DFT results

GGA-PBEsol predicts that Sc4S3N (Pm-3m, cubic) has a density of states within about 0.4 eV of the Fermi level of 0.382 states/eV per atom and a highest zone-centre vibration of the computed cell of 398.8 cm⁻¹.

PW91 predicts that Ca3Ag (Pm-3m, cubic) (remark: doubtful) has a density of states within about 0.4 eV of the Fermi level of 0.940 states/eV per atom.

revPBE gives WC-type NbN a density of states within about 0.4 eV of the Fermi level of 0.130 states/eV per atom.

r²SCAN gives Mg3PbSe4 (Pm-3m, cubic) a density of states within about 0.4 eV of the Fermi level of 0.025 states/eV per atom.

rSCAN predicts that rock-salt HfN has a density of states within about 0.4 eV of the Fermi level of 0.285 states/eV per atom.

GGA-PBE predicts that ZrNbC2 (P4/mmm, tetragonal) (superlattice period 1 + 1) has a density of states within about 0.4 eV of the Fermi level of 0.308 states/eV per atom.

PW91 gives CuPt (P4/mmm, tetragonal) (remark: doubtful) a density of states within about 0.4 eV of the Fermi level of 0.826 states/eV per atom.

LDA predicts that Mg2AgPdSb2 (P-4m2, tetragonal) (remark: doubtful) has a density of states within about 0.4 eV of the Fermi level of 0.309 states/eV per atom.

GGA-PBE gives body-centered cubic Nb a density of states within about 0.4 eV of the Fermi level of 1.394 states/eV per atom.

PW91 predicts that Ta3NbC4 (Pm-3m, cubic) (remark: doubtful) has a density of states within about 0.4 eV of the Fermi level of 0.319 states/eV per atom.

Measurements on CoSi2 (Fm-3m) find a Young's modulus of 160 GPa, a C11 of 225 GPa (single crystal, 298 K, ultrasonic), a C12 of 138 GPa (single crystal, 298 K, ultrasonic) and a C44 of 84 GPa (single crystal, 298 K, ultrasonic). GGA-PBEsol gives fluorite-type CoSi2 (Fm-3m, cubic) a density of states within about 0.4 eV of the Fermi level of 0.326 states/eV per atom, a shear modulus (Hill average) of 81.82 GPa, a Young's modulus (Hill average) of 215.4 GPa, an elastic constant C11 of 274.3 GPa, an elastic constant C12 of 156.7 GPa and an elastic constant C44 of 102.1 GPa.

AM05 gives TaNbC (P3m1, trigonal) (superlattice period 1 + 1) a density of states within about 0.4 eV of the Fermi level of 0.385 states/eV per atom, a Drude plasma energy (mean over directions) of 3.033 eV, a Drude plasma energy (in the basal plane) of 2.970 eV, a Drude plasma energy (along c) of 3.154 eV, a resistivity times mean free path, ρλ (mean over directions) of 26.60 10⁻¹⁶ Ω m² and a resistivity times mean free path, ρλ (in the basal plane) of 27.37 10⁻¹⁶ Ω m².

GGA-PBEsol gives Mg4AgPd3Sb4 (P-43m) a density of states within about 0.4 eV of the Fermi level of 0.364 states/eV per atom, a shear modulus (Hill average) of 31.61 GPa, a Young's modulus (Hill average) of 84.15 GPa, a highest zone-centre vibration of the computed cell of 228.2 cm⁻¹, a Poisson's ratio (Hill average) of 0.331 and a longitudinal speed of sound in a polycrystal of 4.332 km/s.

LDA predicts that LiMg2Ag3 (P-3m1) has a density of states within about 0.4 eV of the Fermi level of 0.291 states/eV per atom, a shear modulus (Hill average) of 25.55 GPa, a Young's modulus (Hill average) of 68.75 GPa, a highest zone-centre vibration of the computed cell of 346.5 cm⁻¹, an energy of mixing from MgAg and LiAg in the Pm-3m structure of -2.390 meV/atom and a Poisson's ratio (Hill average) of 0.345.

WC predicts that hexagonal NbB2 has a density of states within about 0.4 eV of the Fermi level of 0.339 states/eV per atom.

LDA gives A15 Mo3Si a density of states within about 0.4 eV of the Fermi level of 0.478 states/eV per atom.

PBE+D3 predicts that Sr (Im-3m, cubic) has a density of states within about 0.4 eV of the Fermi level of 1.248 states/eV per atom.

r²SCAN gives CoNiAl2 (P4/mmm, tetragonal) a density of states within about 0.4 eV of the Fermi level of 0.283 states/eV per atom, a spin polarisation near the Fermi level of 19.40 % and a largest spin moment on one atom of 0.973 μB.

r²SCAN gives MgZn3 (P63/mmc) a density of states within about 0.4 eV of the Fermi level of 0.229 states/eV per atom.

As measured, TiB2 (P6/mmm) has a shear modulus of 241 GPa (ceramic, ultrasonic velocity), a Young's modulus of 560 GPa (hexagonal), a C11 of 690 GPa (single crystal), a C12 of 48.98 GPa (single crystal, 300 K) and a C13 of 95.25 GPa (single crystal, 300 K). GGA-PBEsol predicts that AlB2-type TiB2 has a density of states within about 0.4 eV of the Fermi level of 0.123 states/eV per atom, a shear modulus (Hill average) of 272.0 GPa, a Young's modulus (Hill average) of 608.4 GPa, an elastic constant C11 of 679.8 GPa, an elastic constant C12 of 70.52 GPa and an elastic constant C13 of 108.2 GPa.

Experimentally, Mo (Im-3m) has a shear modulus of 125.6 GPa (bcc, polycrystal, 298 K), a Young's modulus of 317 GPa (bcc, 294 K), a C11 of 455 GPa (single crystal), a C12 of 168 GPa (single crystal, 298 K) and a C44 of 110 GPa (bcc, single crystal, 298 K). GGA-PBEsol predicts that bcc Mo has a density of states within about 0.4 eV of the Fermi level of 0.634 states/eV per atom, a shear modulus (Hill average) of 125.4 GPa, a Young's modulus (Hill average) of 327.4 GPa, an elastic constant C11 of 494.5 GPa, an elastic constant C12 of 174.0 GPa and an elastic constant C44 of 106.3 GPa.

SCAN gives face-centered cubic Pb (remark: doubtful) a density of states within about 0.4 eV of the Fermi level of 0.535 states/eV per atom.

GGA-PBE predicts that diamond-cubic Ge (Fd-3m, cubic) has a density of states within about 0.4 eV of the Fermi level of 0.044 states/eV per atom.

GGA-PBE predicts that L12 Ag3Au has a density of states within about 0.4 eV of the Fermi level of 0.276 states/eV per atom and an energy of mixing from Au and Ag in the Fm-3m structure of -41.26 meV/atom.